Simulation summary

crystal & space group & case & method & remark & result & observed \\
\hline
Fe$_{2}$O$_{3}$ & R$\bar{3}$c, #167 & -2% uniaxial strain along [0001] & MACE-MPA-0 (machine-learned potential) & - & volume per atom 11 Å³ per atom & unstrained Fe2O3 (R-3c): volume 10.06 Å³/atom (diffraction) \\
GaIn$_{2}$As$_{3}$ & Imm2, #44 & - & DFT-PBE & - & enthalpy of formation -0.3 eV per atom & - \\
ScLuO3 & P3m1 & +0.8% biaxial strain in the (0001) plane & DFT-PBEsol & - & strain energy per atom 1.344 meV per atom; mean in-plane stress σ$_{∥}$ (positive = tensile) 2.514 GPa & - \\
ordered CdS$_{0.6}$Se$_{0.4}$ & R3m, #160 & -0.5% biaxial strain in the (11-20) plane & PET-MAD-S 1.6 (machine-learned potential) & - & strain energy per atom 0.322 meV per atom; mean in-plane stress σ$_{∥}$ (positive = tensile) -0.370 GPa & - \\
OsSe2 & Pa-3 & - & BLYP & - & volume per atom 20 Å³ per atom & volume 17.52 Å³/atom (diffraction) \\
ZrTi3O8 & C222 & - & r²SCAN+rVV10 & doubtful & reciprocal of the direction-averaged inverse hole effective mass 2.355 mₑ & - \\
In2BAlN4 & I-4 & +2% biaxial strain in the (001) plane & DFT-PBEsol & - & calculated smallest direct gap 1.288 eV & - \\
ordered Zr$_{0.5}$Hf$_{0.5}$O$_{2}$ & P$\bar{4}$m2, #115 & - & GW (G0W0 from PBE) & - & calculated bandgap 5.8 eV & - \\